Within SCAN+rVV10, CuIn intermetallic (space group C2/m, No. 12) is found to have a DOS within ~0.4 eV of E_F of 0.226 states/eV per atom.
A (1 1 0)-oriented surface of CsVS3 (cesium vanadium sulfide) (space group P-1, No. 2) (9.9 Å film) was studied in PBEsol+DMFT, where its largest paramagnetic-state d-shell local moment at long times equals 0.669 μB and its maximum short-time (τ = 0) d-shell moment equals 1.848 μB.
potassium hexafluoroiridate(V) (space group R-3m, No. 166) was studied in SevenNet-0 (machine-learned potential), where its polycrystalline shear modulus in the Voigt-Reuss-Hill approximation equals 3.44 GPa, its VRH-averaged elastic modulus E equals 9.64 GPa, its second-order elastic constant C11 equals 19.39 GPa, its second-order elastic constant C12 equals 16.23 GPa, its second-order elastic constant C13 equals 10.81 GPa and its second-order elastic constant C33 equals 36.40 GPa.
A neutral Cu interstitial in BaCuZn2 (space group R-3m) (32-atom cell) was studied in DFT (r2SCAN), where its DOS within ~0.4 eV of E_F equals 0.537 states/eV per atom.
molybdenum diarsenide (space group Cmc21, No. 36) was studied in hybrid DFT (HSE06), where its computed electronic band gap equals 0.00 eV. Measurements on MoAs2 (C2/m) find a band gap of 0 eV (a metal, no gap).
The La_Ba defect (12-fold site) in Ba3Mg2Cu2Sb4 (barium magnesium copper antimonide) (space group P-3m1, No. 164) (1 in 12) was studied in hybrid DFT (HSE06), where its computed widest DOS gap near the Fermi level E_F equals 0.422 eV and its computed ε(lowest unoccupied) − ε(highest occupied) equals 0.000 eV.
Within DFT-PBEsol, NbVO5 (niobium vanadium oxide) (space group P-1, No. 2) (remark: doubtful: it relaxed to a cell whose proportions differ from the given one's by over 8%) is found to have a ΔH_mix relative to Nb2O5 (C2/m) and V2O5 (C2/m) of 24.04 meV/atom.
Within DFT (r2SCAN), ordered In0.5Al0.5Sb(1 0 0) (space group P-4m2, No. 115) (11.2 Å film) is found to have an electron affinity χ of 4.04 eV.
Within DFT (r2SCAN), a (1 1 0)-oriented surface of MgZrAg intermetallic (space group P4/nmm, No. 129) (11.6 Å film) is found to have a DOS within ~0.2 eV of E_F of 0.716 states/eV per atom.
Within rev-vdW-DF2, the Cd_Zn defect in CZTS (space group Pmn21, No. 31) (1 in 4) is found to have a computed widest DOS gap near the Fermi level E_F of 0.528 eV and a computed ε(lowest unoccupied) − ε(highest occupied) of 0.032 eV.
A (100) film of Pb2SnS3 (about 8 Å thick ({110} on the underlying cubic axes)) was studied in rVV10, where its electron affinity χ equals 3.57 eV.
The Ta_Sb defect (5-fold site) in stibnite antimony trisulfide (space group Pnma, No. 62) (1 in 16) was studied in hybrid DFT (HSE06) (remark: doubtful: the moment doesn't fit the electron count, so bands are partly filled on this k-mesh), where its computed widest DOS gap near the Fermi level E_F equals 0.844 eV, its computed ε(lowest unoccupied) − ε(highest occupied) equals 0.000 eV, its net spin magnetisation per cell equals 1 μB and its maximum spin magnetic moment on a single atom equals 0.531 μB. Measurements on undoped Sb2S3 (orthorhombic stibnite, Pnma) find a band gap of 1.7 eV (single crystal, optical absorption).
Within r2SCAN+SOC, I substituting for Te (site 1 of 3) in a sheet of Ta2Te3 (1 in 18) (remark: doubtful) is found to have an E_vac − E_F of 4.38 eV.
Within PET-MAD-S 1.6 (machine-learned potential), niobium-germanium (space group Cmcm, No. 63) is found to have a polycrystalline shear modulus in the Voigt-Reuss-Hill approximation of 38.18 GPa, a VRH-averaged elastic modulus E of 105.9 GPa, a maximum zone-centre phonon frequency ω_max of the modelled cell of 244.5 cm^-1, a Poisson's ratio from the Hill-averaged bulk and shear moduli of 0.387, a longitudinal wave velocity of the polycrystalline aggregate of 4.938 km s⁻¹ and a polycrystalline transverse sound velocity of 2.118 km s⁻¹. When Nb3Ge (Pm-3n) is measured, the longitudinal speed of sound is 5.78 km/s (300 K) and the transverse speed of sound is 2.9 km/s (300 K).
Within DFT (LDA), Se substituting for I (site 2 of 3) in Ti2BrI5 (space group Amm2) (1 in 20) is found to have a net spin magnetisation per cell of 1.023 μB and a maximum spin magnetic moment on a single atom of 0.360 μB.
ordered Cs0.5Rb0.5LiCdTe2 (space group C222, No. 21) was studied in hybrid DFT (HSE06), where its computed electronic band gap equals 2.32 eV.
The neutral V_Mg defect (next to 6 Mg and 4 Rh) in CaMg8Rh4 intermetallic (space group C2/m, No. 12) (26-atom cell) was studied in DFT-PBEsol, where its DOS within ~0.4 eV of E_F equals 0.585 states/eV per atom.
The (101) surface of Sc5IrZn4 (space group P4/mmm) (12.8 Å film) was studied in DFT (r2SCAN), where its E_surf equals 1.66 J m-2.
The neutral H_i defect in SrIrSi (strontium iridium silicide) (space group P4/nmm, No. 129) (24-atom cell) was studied in DFT (r2SCAN), where its maximum host-atom displacement equals 0.117 Å.
Within DFT (r2SCAN), W4Ru3Co (space group Fmmm) is found to have a DOS within ~0.4 eV of E_F of 0.847 states/eV per atom.
Co3AgAl4 intermetallic (space group Im-3m, No. 229) was studied in r2SCAN-L, where its net magnetic moment μ equals 0.19 μ_B/atom.
The Sb_Sn defect (site 1 of 3) in Sn3PtS4Se4 (space group P3m1, No. 156) (1 in 9) was studied in PET-MAD-S 1.6 (machine-learned potential) (remark: doubtful: it includes the strain energy of another functional's geometry), where its substitution energy E_sub equals 0.73 eV.
The Si_C defect (site 6 of 7) in Ta4Nb2VC7 (tantalum niobium vanadium carbide) (space group R3m, No. 160) (14.3% Si) was studied in GAM, where its DOS within ~0.4 eV of E_F equals 0.471 states/eV per atom.
Within DFT (LDA), the neutral V_Ag defect (next to 10 Ag and 2 Al) in Ag7Al intermetallic (space group C2/m, No. 12) (32-atom cell) is found to have a DOS within ~0.4 eV of E_F of 0.293 states/eV per atom.